Simulation summary

MS2 gives CeGa6Pd (space group P4/mmm, #123) a magnetic moment of 0.1 μB/atom. As measured, it has a saturation moment per atom of 0.1375 μB (layered tetragonal, single crystal, in a saturating field, 2 K, SQUID magnetization).
PBEsol predicts that GeO4Si (space group C2221, #20) has a hole mass (harmonic mean over directions) of 2.542 m_e.
PBE predicts that Li2MnO8V3 (space group R-3m, #166) (at a pressure of 2 GPa) has a volume of 10 Å³/atom.
HSE06@PBE gives AlGaIn2S6 (space group P-6m2, #187) a calculated band gap of 1.3 eV.
LDA predicts that FMoP (space group P-6m2, #187) (remark: doubtful: it includes the strain energy of another functional's geometry) has a formation energy of -0.8 eV/atom.
PET-OMat-S (machine-learned potential) gives O5RuW (space group Amm2, #38) a volume of 13 Å³/atom.
MACE-MPA-0 (machine-learned potential) predicts that Cu2MoO6Re (space group R-3, #148) has a volume of 11 Å³/atom.
SevenNet-l3i5 (machine-learned potential) predicts that CsLaIrO4 (space group I4mm) has a bulk modulus of 112 GPa.